Compound & Symmetry & System & expt. & Theory & Computed band gap [eV] \\
\hline
CaNa2SiSTe3 & Cm, monoclinic & using the CaAg2SiSTe3 cell parameters & - & GW (G0W0@r²SCAN) & 3.1 \\
ZnNiCu & Imma, orthorhombic & - & - & r2SCAN meta-GGA & 0.0 \\
TiSiO4 & Cmmm & - & - & HSE06 hybrid DFT & 2.7 \\
ferroelectric LiNbO3 & - & - & band gap 3.88 eV (UV absorption edge) & BLYP & 3.3 \\
In2AlNAs2 & I-4m2, tetragonal & under biaxial strain of +1% in the (001) plane, other dimensions fixed & - & r2SCAN meta-GGA & 0.0 \\
HfZrSe2Te2 & P-3m1, trigonal & - & - & HSE06+D3(BJ) & 0.0 \\
Pt2Se3Te & P3m1, trigonal & - & - & HSE06+D3(BJ) & 0.0 \\
ZrTiTa4Mo6 & C2/m & at 7.5 GPa & - & HSE06 hybrid DFT & 0.0 \\
Pd2B & Pnnm, orthorhombic & +2% [001] uniaxial strain & - & HSE06 hybrid DFT & 0.0 \\
InGa2Al2N5 & R3m, rhombohedral & - & - & GW (G0W0@HSE06) & 2.5 \\
SiC & Imm2 & +0.8% biaxial strain in the (100) plane & unstrained SiC (8H, P63mc): band gap 2.86 eV (indirect, exciton gap) & LC-ωPBE & 6.3 \\
PbIrF6 & R-3, rhombohedral & - & - & r2SCAN meta-GGA & 0.3 \\
Nb4Rh4Sn3Sb & P-43m, cubic & (111)-plane biaxial strain: +0.5% & - & HSE06 hybrid DFT & 0.0 \\
TiTaC & I41md & - & - & HSE06 hybrid DFT & 0.0 \\
Pb2Ge3 & R-3m, rhombohedral & using the Sn2Ge3 cell parameters & - & HSE06 hybrid DFT & 0.0 \\
Ba2SeH2 & P-3m1, trigonal & at 2 GPa & - & DD-r²SCANH & 3.7 \\